Cs3NbO8 (I-42m): theory against experiment

### Highest zone-center phonon (calculated without LO-TO splitting)
| source | value | notes |
|---|---|---|
| r2SCAN | 908 cm⁻¹ | calculated |
| vdW-DF-cx | 880.5 cm⁻¹ | calculated |
| PBE | 880.1 cm⁻¹ | calculated |
| PBEsol | 908.8 cm⁻¹ | calculated |
| SevenNet-l3i5 (machine-learned potential) | 928 cm⁻¹ | calculated |
| MACE-MPA-0 (machine-learned potential) | 817.9 cm⁻¹ | calculated |
| measured | 835 cm⁻¹ | powder, room-temperature Raman |

### Lattice constant a
| source | value | notes |
|---|---|---|
| PBE | 7.516 Å | calculated |
| PBEsol | 7.372 Å | calculated |
| HSE06 | 7.45 Å | calculated |
| r2SCAN | 7.438 Å | calculated |
| measured | 7.395 Å | powder X-ray diffraction |

### Lattice constant c
| source | value | notes |
|---|---|---|
| PBEsol | 8.188 Å | calculated |
| PBE | 8.538 Å | calculated |
| r2SCAN | 8.28 Å | calculated |
| HSE06 | 8.468 Å | calculated |
| measured | 8.345 Å | powder X-ray diffraction |